With MACE-MPA-0 (machine-learned potential), we obtain for rhombohedral TiBiRu<sub>2</sub>O<sub>6</sub> in R3, no. 146 a single-crystal elastic constant C44 of 32.14 GPa, a ν<sub>H</sub> of 0.443, a longitudinal acoustic velocity (polycrystalline average) of 5.260 km s⁻¹, a transverse elastic wave velocity in the polycrystal of 1.688 km s⁻¹ and an elastic-constant Debye temperature T<sub>D</sub> of 251.0 K.
Calculations on orthorhombic NbWSi<sub>4</sub> in Amm2, no. 38 (+1.2% isotropic strain within the (010) plane) with DFT-PBEsol yield an atomic volume of 14.3 Å³ per atom.
Calculations on tetragonal SrZrO<sub>2</sub>S in P4/mmm, no. 123 with MACE-MPA-0 (machine-learned potential) yield a formation energy of -2.73 eV atom⁻¹.
Calculations on trigonal TaNb<sub>3</sub>S<sub>4</sub>Se<sub>4</sub> in P3m1, no. 156 (+2.4% isotropic strain within the (0001) plane) with PBE+D3(BJ) yield a lattice constant a of 3.445 Å, a c of 24.13 Å, a D<sub>calc</sub> of 6.052 g/cc, an avg. NN distance r<sub>NN</sub> of 2.536 Å, a min. Se–1NN distance of 2.597 Å and a longest Se bond length in the first coordination shell of 2.623 Å.
Calculations on tetragonal SrSnHf<sub>2</sub>O<sub>6</sub> in P4/mmm, no. 123 with DFT-PBE (remark: doubtful) yield an average electron effective mass of 0.85 m_0.
With LAK, we obtain for monoclinic YSc<sub>2</sub>InN<sub>4</sub> in P2/m, no. 10 (+3.6% isotropic strain within the (001) plane) an orientationally averaged effective hole mass (harmonic average) of 0.446 m_0, a strain energy per atom of 41.83 meV/atom and a mean in-plane stress σ<sub>∥</sub> (positive = tensile) of 13.64 GPa.
With DFT-PBEsol, we obtain for trigonal Nb<sub>4</sub>CN<sub>3</sub> in P-3m1, no. 164 a N(E) within ~0.2 eV of E<sub>F</sub> of 0.361 states/eV per atom.
With rigid-ion Morse (force field), we obtain for rhombohedral Sn<sub>3</sub>SiO<sub>8</sub> in R-3, no. 148 (under biaxial strain of +3% in the (10-10) plane, other dimensions fixed) a strain energy per atom of 30.51 meV/atom and a mean in-plane stress σ<sub>∥</sub> (positive = tensile) of 14.62 GPa.
Calculations on orthorhombic MgSiAs<sub>2</sub> in Pna2<sub>1</sub>, no. 33 with DFT-PBE yield a D<sub>calc</sub> of 3.471 g/cc, an avg. NN distance r<sub>NN</sub> of 2.434 Å, a lattice constant a of 6.924 Å, a b-axis lattice constant of 8.377 Å, a c of 6.671 Å and an average of the 2 shortest interatomic distances from the As site of 2.386 Å.
Calculations on cubic NiCl<sub>2</sub> in Fm-3m, no. 225 with MACE-MPA-0 (machine-learned potential) (remark: doubtful: it includes the strain energy of another functional's geometry) yield a total-energy difference E − E_R-3m of 543.0 meV/atom.
Calculations on monoclinic YLuTa<sub>2</sub>O<sub>8</sub> in P2, no. 3 (+1.2% isotropic strain within the (010) plane) with DFT-PBEsol yield an average electron effective mass of 1.79 m_0.
Calculations on 4H-SiC (at a pressure of 5 GPa) with Tersoff (force field) yield an atomic volume of 9.9 Å³ per atom. Experiment gives SiC (R3m) at ambient pressure a volume of 10.33 Å³/atom (diffraction).
Calculations on rhombohedral Cd<sub>2</sub>AsCl in R3m, no. 160 with PET-OMAD-S (machine-learned potential) yield an atomic volume of 29.0 Å³ per atom.
With DFT-PBE, we obtain for orthorhombic Cd<sub>2</sub>SnMgO<sub>4</sub> in Pmm2, no. 25 a formation energy of -1.44 eV atom⁻¹.
With PET-MAD-S 1.6 (machine-learned potential), we obtain for zircon-type ZrSiO<sub>4</sub> (-4.5% axial strain in the [110] direction) an atomic volume of 10.8 Å³ per atom. In the lab, unstrained ZrSiO4 (I41/amd) shows a volume of 10.93 Å³/atom (diffraction).
With PET-OMat-S (machine-learned potential), we obtain for tetragonal Nb<sub>2</sub>HfO<sub>6</sub> in P4<sub>2</sub>/mnm, no. 136 an atomic volume of 12.5 Å³ per atom.
With rev-vdW-DF2, we obtain for rhombohedral Cd<sub>2</sub>SSe in R-3m, no. 166 (same cell size and shape as Sn<sub>2</sub>SSe) a calculated band gap of 0.00 eV.
Calculations on tetragonal Cs<sub>5</sub>Cl<sub>4</sub>I in P4/mmm, no. 123 with DFT-PBE yield an atomic volume of 46.0 Å³ per atom.
Calculations on NiSe in P42/mmc with DFT-PBE yield a N(E) within ~0.2 eV of E<sub>F</sub> of 0.358 states/eV per atom and a mean Fermi speed of 2.518 10⁵ m/s.
Calculations on antifluorite Mg<sub>2</sub>Si with DFT-r2SCAN yield an atomic volume of 21.1 Å³ per atom. Experimentally, it has a volume of 21.22 Å³/atom (diffraction).
Calculations on rhombohedral GeSc<sub>2</sub>S<sub>2</sub>Te<sub>2</sub> in R3m, no. 160 with DFT (LDA) yield a N(E) within ~0.2 eV of E<sub>F</sub> of 0.823 states/eV per atom.
With DFT-PBE, we obtain for rhombohedral CuBiF<sub>4</sub> in R-3m, no. 166 (at a pressure of 7.5 GPa) a calculated minimum direct energy gap of 1.032 eV.
Calculations on hexagonal Hf<sub>4</sub>GeAlC<sub>2</sub> in P-6m2, no. 187 with rev-vdW-DF2 yield a N(E) within ~0.2 eV of E<sub>F</sub> of 0.362 states/eV per atom.
Calculations on CuAu-ordered CuInS2 in P-4m2 (+1% uniaxial strain along [100]) with DFT-PBE yield a strain energy per atom of 0.188 meV/atom and a uniaxial stress (+ tensile, − compressive) of 0.680 GPa.